## Te11Se (#5), biaxial ε∥ = +1%, (001) plane
GGA-PBEsol results
average volume per atom: 31.7 Å³/atom

## HfWO5 (I4mm), at 3 GPa
MACE-MPA-0 (machine-learned potential) results
average volume per atom: 19.4 Å³/atom

## barium monosilicide (#63)
GGA-PBE results
mass density: 4.307 g/cm3
avg. NN distance rNN: 2.959 Å
cell parameter a: 5.043 Å
lattice parameter b: 12.19 Å
lattice parameter c: 4.149 Å
mean bond length between the Ba site and its 15 nearest neighbours: 3.835 Å
measured: density 4.433 g/cm³ (X-ray), a = 5.028, b = 11.929, c = 4.131 Å (diffraction, on the paper's own axes)

## SnLiKN2 (#115), biaxial ε∥ = -1%, (100) plane
GW (G0W0 from PBEsol) results
computed smallest direct gap: 1.450 eV